[DFT (r2SCAN)] orthorhombic YMnCu (Imma, #74): largest local moment = 3.82 μ_B, saturation magnetisation μ_0M_s = 0.00 T, unsigned degree of spin polarisation at EF = 0.0 %, energy of the lowest non-ferromagnetic order relative to the ferromagnetic state = -114.7 meV per magnetic atom
[r²SCAN0] rhombohedral LiPF6 (R-3, #148): volume = 10.5 Å³/atom
[hybrid DFT (HSE06)] trigonal MgSb2O6 (P-31m, #162): formation energy per atom = -1.72 eV/atom; vs experimental value: MgSb2O6 (bystromite (tetragonal), P42/mnm): formation enthalpy -1743 kJ/mol, or -2.007 eV/atom (powder, 298.15 K, high-temperature oxide melt solution calorimetry)
[r²SCAN+U] rhombohedral Ac2AlTiO6 (R-3, #148): formation energy per atom = -3.62 eV/atom